Calculated properties

Formula  Space group  measured  Method  Result
Na2Ra  No. 227  -  r2SCAN  density 3.02 g/cc; signed distance to the hull of all other phases (positive above) 10 meV per atom; E_coh per atom 1.21 eV/atom; electronic DOS g(EF) 0.76 per eV per atom
Na3BO3  Imm2  -  r2SCAN  density 2.45 g/cc; E_coh per atom 4.68 eV/atom
HfSe3 (hafnium triselenide)  No. 11  hole mass = 0.27 m_e (along b, nano-ARPES)  r2SCAN+D4, averaged at 300 K  ⟨mh*⟩ 0.81 m_0
YSe2S  No. 63  -  r2SCAN+rVV10, for the best-conducting or the mean polarisation  lowest plasmon energy (best-conducting or mean polarization) 3.49 eV
2H-tungsten disulfide  -  WS2 (single layer, P63/mmc): hole mass = 0.39 m_e (monolayer, film, 300 K, parabolic fit of ARPES bands)  r2SCAN+D4  smallest energy separation to the next band among states near the valence band maximum 0.62 eV; smallest principal effective mass of holes 0.65 m_0; mh* along the heaviest direction 0.75 m_0; energy separation between the highest and second-highest valence bands at the VBM k-point 1.12 eV; avg. intralayer electron eff. mass 0.59 m_0
SrSnN2  No. 166  -  r2SCAN  electron DOS mass 0.17 m_0; m*e along the lightest axis 0.17 m_0; effective electron mass mn* in the direction of largest mass 0.18 m_0; energy separation to the next conduction band at the CBM 2.57 eV; valence-band DOS effective mass 1.47 m_0; smallest principal effective mass of holes 0.38 m_0
LiGe  No. 166  LiGe (I41/a): volume = 17.23 Å³/atom (293 K, diffraction)  r2SCAN  cell volume per atom 18.1 Å³ per atom
NaBaAlH6  F-43m  -  r2SCAN, for one domain at 0 K  magnitude of the longitudinal piezoelectric coefficient d33 along c 0.0 pC/N